Simulation summary

At the DFT (r2SCAN) level, AuTi2C (P63/mmc) shows a ΔH_f of -0.73 eV/atom.

According to DFT (r2SCAN), In2PtBa (Cmcm) has a ΔH_f of -0.78 eV/atom.

According to hybrid DFT (HSE06), CaSnSiO5 (C2/c) has a ΔH_f of -2.59 eV/atom.

At the DFT (r2SCAN) level, Al2Mg (Fd-3m) shows a ΔH_f of -0.01 eV/atom.

According to DFT (r2SCAN), Zn2Rh5Y2 (R-3m) has a ΔH_f of -0.64 eV/atom.

According to DFT (r2SCAN), LiAlF4 (P21/c) has a ΔH_f of -3.64 eV/atom.

At the DFT-PBE level, Ru2ZrSi2 (I4/mmm) shows a ΔH_f of -0.77 eV/atom.

According to r²SCAN+rVV10, SnRbCl3 (P21/m) has a ΔH_f of -1.68 eV/atom.

According to DFT (r2SCAN), glaserite-type Rb3LuP2O8 has a ΔH_f of -2.78 eV/atom.

According to r²SCAN+D4, PtS (P42/m) has a ΔH_f of -0.53 eV/atom. When PtS (P42/mmc) is measured, the formation enthalpy is -20.18 kcal/mol (298 K).

According to DFT (r2SCAN), ZnRb2GeSe4 (I-4) has a ΔH_f of -0.96 eV/atom.

At the DFT (r2SCAN) level, Pd3RhMg4 (Im-3m) shows a ΔH_f of -0.69 eV/atom.

According to DFT (r2SCAN), TbK3Cl6 (R3) has a ΔH_f of -2.44 eV/atom.

At the rev-vdW-DF2 level, Al2Pt2Si (P-3m1) shows a ΔH_f of -0.75 eV/atom.

At the DFT (r2SCAN) level, Ga3InBa (I-4m2) shows a ΔH_f of -0.49 eV/atom.

At the r²SCAN+rVV10 level, GaCr2Sc (Fm-3m) shows a ΔH_f of -0.28 eV/atom.

According to r²SCAN+rVV10, KMn4SbSe3 (I4mm) has a ΔH_f of -0.77 eV/atom.

At the HSE06+D3 level, Bi3TeBr7 (P-3m1) shows a ΔH_f of -0.67 eV/atom.

At the DFT (r2SCAN) level, Zn5K2Sb4 (I-42m) shows a ΔH_f of -0.30 eV/atom.

At the DFT-PBEsol level, LuRh3B2 (P6/mmm) shows a ΔH_f of -0.73 eV/atom.

At the r²SCAN+rVV10 level, ZnP3S3 (P-1) shows a ΔH_f of -0.35 eV/atom.

According to DFT (r2SCAN), Ga2Si4O11 (P-1) has a ΔH_f of -2.67 eV/atom.

According to DFT (r2SCAN), SnNbTa (Cmcm) has a ΔH_f of -0.11 eV/atom.

At the DFT-PBEsol level, Ti2H3 (P-4m2) shows a ΔH_f of -0.52 eV/atom. As measured, TiH1.5 (alloy, Fm-3m) has a formation enthalpy of -98.39 kJ/mol (reaction calorimetry with H2 gas at 323 K).

According to DFT-PBE, Ca3Cu2N3 (I4/mmm) has a ΔH_f of -0.54 eV/atom.

According to DFT (r2SCAN), Nb4NaO6 (P4/mmm) has a ΔH_f of -2.43 eV/atom.

According to DFT (r2SCAN), CdAu3 (P63/mmc) has a ΔH_f of -0.15 eV/atom.

At the rev-vdW-DF2 level, Cu2Sr3O4Br2 (I4/mmm) shows a ΔH_f of -2.01 eV/atom.

According to r²SCANh, ordered K2Hf0.5Ti0.5O3 (Cm) has a ΔH_f of -2.69 eV/atom.

At the DFT (r2SCAN) level, Bi3TeO9B (P63) shows a ΔH_f of -1.55 eV/atom.

According to r²SCAN+rVV10, Hg7BaTe (I4/mmm) (NSP calculation) has a ΔH_f of -0.40 eV/atom.

According to DFT (r2SCAN), PbCN2 (C2/m) has a ΔH_f of 0.06 eV/atom.